Computed values

At the DFT-LDA level, a sheet of Hf2ZrS2Se4 (remark: doubtful) shows an electron affinity (EA) of 5.22 eV.
According to DFT (PBE), GeSiO4 (Cmmm, no. 65) (+0.75% biaxial strain in the (001) plane) has a lowest zone-center optical phonon frequency (negative if imaginary) of 182.1 cm⁻¹.
At the r2SCAN meta-GGA level, a two-dimensional structure of MoWS4 (on the lattice of WMoSe4) shows an electron affinity (EA) of 4.88 eV.
At the DFT-LDA level, tetragonal thallium monosulfide (I4/mcm, no. 140) shows a lowest zone-center optical phonon frequency (negative if imaginary) of 10.75 cm⁻¹.
According to DFT (PBE), AlCo2Ce2As (P4mm, no. 99) has a ρ of 7.121 g/cm^3, a mean nearest-neighbour (NN) spacing of 2.609 Å, a unit-cell parameter a of 4.159 Å, a c lattice constant of 6.740 Å and a mean radius of the first coordination shell around the cerium site of 3.051 Å.
At the r2SCAN meta-GGA level, ZnPb2SeTe2 (P3m1, no. 156) (at 1.5 GPa) shows a volumetric strain of -6.475 %.
According to mBJ, hafnium titanate (I-4m2, no. 119) (-1.6% biaxial strain in the (001) plane) has a calculated smallest valence-to-conduction band gap at the same k-point of 3.671 eV.
At the PET-MAD-S 1.6 (machine-learned potential) level, In5P2Sb3 (Imm2, no. 44) (-1% uniaxial strain along [010]) shows an average volume per atom of 30.8 Å³/atom.
At the PET-OMat-S+D3(BJ) (machine-learned potential) level, ZnMgSiGeO6 (R3, no. 146) (+3% biaxial strain in the (0001) plane, other dimensions held) shows a total energy per atom referenced to zero strain of 26.30 meV per atom and a mean in-plane stress σ_∥ (positive = tensile) of 13.92 GPa.
According to PET-OMAD-S (machine-learned potential), InGaN2 (R3m) (remark: without LO-TO splitting) has a top zone-centre optical mode of 642 cm⁻¹.
At the DFT-LDA level, CuPF4 (R-3m, no. 166) shows an E_f of -1.50 eV/atom.
At the HSE06 hybrid DFT level, tetragonal rutile stannic oxide shows a calculated smallest valence-to-conduction band gap at the same k-point of 2.432 eV. Experiment gives it a band gap of 3.7 eV (rutile, 0 K).
At the MACE-MPA-0+D3(BJ) (machine-learned potential) level, BaCsI3 (Pnma, no. 62) (-2.25% uniaxial strain along [001], other dimensions held) shows a total energy per atom referenced to zero strain of 1.164 meV per atom and a uniaxial stress (tension positive) of -0.353 GPa.
At the DFT (PBEsol) level, Zn2CdTe3 (I-4m2, no. 119) (+1.5% shear strain between [001] and [110]) shows a total energy per atom referenced to zero strain of 0.560 meV per atom and a shear stress of 0.398 GPa.
According to DFT (PBEsol), TiGeO4 (P21/c) (-3% uniaxial strain along [100]) has a unit-cell parameter a of 5.223 Å, a unit-cell parameter b of 4.574 Å, a c lattice constant of 5.313 Å, a ρ of 5.210 g/cm^3, a mean nearest-neighbour (NN) spacing of 1.892 Å and a shortest center-to-vertex distance in the O coordination polyhedron of 1.868 Å.
According to LAK, Sc2Al3In3O12 (R3) has a m_h* (harmonic average over directions) of 3.640 mₑ.
At the DFT (PBEsol) level, Sn4Ge2Se3Te3 (P2/m) shows an E_f of -0.26 eV/atom.
At the rev-vdW-DF2 level, Bi2Cd2Te5 (P-3m1, no. 164) (+0.75% uniaxial strain along [1-100]) (remark: doubtful) shows a N(E) within ~0.2 eV of E_F of 0.092 states/eV per atom.
According to DFT (PBEsol), β-trimagnesium diarsenide (P-3m1, no. 164) has a calculated smallest valence-to-conduction band gap at the same k-point of 0.922 eV. In the lab, Mg3As2 (cubic, Ia-3) shows a band gap of 2.6 eV.
At the PBE0@PBE level, Li2TaNbO6 (C2) (+1% biaxial strain in the (100) plane) shows a calculated E_g of 6.52 eV.
According to DFT (PBE), body-centered cubic barium metal has a N(E) within ~0.2 eV of E_F of 1.282 states/eV per atom, an average Fermi velocity of 3.441 10⁵ m/s, a Hill shear modulus of 5.76 GPa, an E_Hill of 14.19 GPa, a c11 of 11.94 GPa and a c12 of 7.28 GPa. Experiment gives Ba (Im-3m) a shear modulus of 4.9 GPa (bcc), a Young's modulus of 12.4 GPa (BCC, 298 K), a C11 of 12.6 GPa (single crystal) and a C12 of 8 GPa (single crystal).
According to HSE06 hybrid DFT, a two-dimensional structure of BiSb3Te6 has an ionisation energy of 5.25 eV.
At the GLLB-SC level, Zn2AsBr (P2) (+1.6% biaxial strain in the (001) plane) shows an electron band mass of 0.11 mₑ.
At the r2SCAN meta-GGA level, AlIrFe2 (P4/mmm, no. 123) shows a N(E) within ~0.2 eV of E_F of 0.697 states/eV per atom, an average Fermi velocity of 3.064 10⁵ m/s, a degree of spin polarisation around E_F of 8.54 % and a maximum local spin moment of 2.460 Bohr magnetons.
According to MS2, gamma-titanium monohydride (P42/mmc, no. 131) (at 10 GPa) has a N(E) within ~0.2 eV of E_F of 0.471 states/eV per atom and an average Fermi velocity of 2.935 10⁵ m/s.
At the optB88-vdW level, Ti3SnC2Ge2 (P3m1, no. 156) (remark: doubtful: it includes the strain energy of another functional's geometry) shows an E_f of 0.18 eV/atom.
According to DFT (PBE), CuAu-ordered GaInSb2 has a lowest zone-center optical phonon frequency (negative if imaginary) of 43.21 cm⁻¹.
According to DFT (PBE), rock-salt NaCl (Fm-3m) has an average volume per atom of 23.1 Å³/atom. In the lab, NaCl (Fm-3m) shows a volume of 22.43 Å³/atom (diffraction).
At the DFT (PBEsol) level, Co6MgSi4Ge2 (P3m1, no. 156) (+2% biaxial strain in the (0001) plane) shows a unit-cell parameter a of 4.994 Å, a c lattice constant of 7.409 Å, a ρ of 6.594 g/cm^3, a mean nearest-neighbour (NN) spacing of 2.351 Å, a shortest center-to-vertex distance in the Ge coordination polyhedron of 2.372 Å and a longest Ge bond length in the first coordination shell of 2.603 Å.
According to DFT (PBE), AlIn3O6 (R3, no. 146) (+3.6% shear strain between [1-100] and [0001]) (remark: doubtful) has a m_h* (harmonic average over directions) of 2.631 mₑ.
At the rev-vdW-DF2 level, TlInH2O2 (Amm2) shows a calculated E_g of 0.23 eV.
At the DFT (PBEsol) level, a two-dimensional structure of TiZrHfSe6 shows an electron affinity (EA) of 5.28 eV.